Simulation summary

Calculations on CdMnS2 (Cm, No. 8) (-2.4% axial strain along [010] at fixed cross-section) with DFT-LDA yield a theoretical band gap of 1.14 eV. In the lab, unstrained Mn0.5Cd0.5S (alloy) shows an optical gap of 2.24 eV (powder, direct-gap plot, (αhν)^2, diffuse reflectance Tauc plot). With DFT (PBEsol), we obtain for GaAl2Sb3 (P3m1) (+2.4% biaxial strain in the (10-10) plane, other dimensions held) a mean distance to the nearest neighbour of 2.690 Å, a shortest distance from Sb to its first shell of neighbours of 2.685 Å and a longest distance from Sb to its first shell of neighbours of 2.725 Å. Calculations on PbGe5C2 (P3m1, No. 156) with DFT (PBEsol) (remark: doubtful: the k-mesh, or the interpolation on it, may be too coarse) yield a density of states within about 0.2 eV of the Fermi level of 0.239 states/eV per atom. Calculations on NiIrCl6 (C2) (-3% uniaxial strain along [100]) with DFT-LDA yield a density of states within about 0.2 eV of the Fermi level of 0.536 states/eV per atom, a spin polarisation near the Fermi level of 94.33 %, a largest spin moment on one atom of 0.763 μB, an energy relative to the unstrained cell of 4.043 meV/atom and a uniaxial stress, positive in tension of -2.274 GPa. With DFT (PBEsol), we obtain for rock-salt LiH a lattice constant a of 3.981 Å, a density of 0.837 g/cm³, a mean distance to the nearest neighbour of 1.990 Å, a shortest distance from Li to its first shell of neighbours of 1.990 Å and a longest distance from Li to its first shell of neighbours of 1.990 Å. In the lab, it shows a = 4.083 Å (NaCl type, 298 K, 7Li isotope, x-ray diffraction) and a density of 0.77 g/cm³ (293 K, approximate). With r2SCAN meta-GGA, we obtain for A15 V3Si (Pm-3n, No. 223) a density of states within about 0.2 eV of the Fermi level of 1.421 states/eV per atom. With rSCAN, we obtain for Ga6As5Sb (Cm) (remark: doubtful: it includes the strain energy of another functional's geometry) a formation energy of -0.40 eV/atom. With r2SCAN meta-GGA, we obtain for La2YAlO6 (P-6m2, No. 187) (in the La2ScAlO6 lattice) a theoretical smallest direct gap of 4.255 eV. With DFT (PBE), we obtain for Co3Ir2Si10 (R-3m, No. 166) (-0.8% equibiaxial strain in (010)) a density of states within about 0.4 eV of the Fermi level of 0.335 states/eV per atom. Calculations on Ti2VMoS8 (P3m1, No. 156) with PBE+D3(BJ) yield a formation energy of -1.13 eV/atom. Calculations on zinc-blende ZnTe (-4.5% [110] uniaxial strain) with Stillinger-Weber (force field) yield a volume of 28.0 Å³/atom. As measured, unstrained ZnTe (F-43m) has a volume of 28.22 Å³/atom (diffraction). Calculations on ordered Ga0.5Al0.5N (P3m1, No. 156) (P3m1 ordering, 33% unlike pairs) with PW91 (remark: doubtful: it includes the strain energy of another functional's geometry) yield an energy relative to the P3m1 order with 17% unlike pairs of 0.792 meV/atom. With DFT-LDA, we obtain for rhombohedral Ni3Se2 (-0.5% equibiaxial strain in (0001)) a volume of 14.3 Å³/atom. Measurements on unstrained Ni3Se2 (R32) find a volume of 15.22 Å³/atom (diffraction). With MACE-MPA-0+D3(BJ) (machine-learned potential), we obtain for MgCd2ZnTe4 (Cm, No. 8) (+0.5% [001] uniaxial strain) a volume of 33.0 Å³/atom. With SevenNet-0 (machine-learned potential), we obtain for CsCl-type CsI (Pm-3m, No. 221) a shear modulus (Hill average) of 4.19 GPa, a Young's modulus (Hill average) of 11.00 GPa, an elastic constant C11 of 20.16 GPa, an elastic constant C12 of 4.47 GPa, an elastic constant C44 of 2.68 GPa and a Poisson's ratio (Hill average) of 0.311. Measurements on it find a shear modulus of 7.1 GPa (cubic, 293 K, polycrystalline average calculated from single-crystal elastic data), a Young's modulus of 18 GPa (cubic, polycrystal, 293 K), a C11 of 24.5 GPa (CsCl type, single crystal, 298 K), a C12 of 6.59 GPa (CsCl type, single crystal, 286 K, adiabatic), a C44 of 6.44 GPa (CsCl type, single crystal, 286 K) and a Poisson's ratio of 0.26 (CsCl type). With PET-OMAD-S (machine-learned potential), we obtain for RbKH4N2 (Pm) (+1.5% uniaxial strain along [100]) an energy relative to the unstrained cell of 0.225 meV/atom and a uniaxial stress, positive in tension of 0.349 GPa.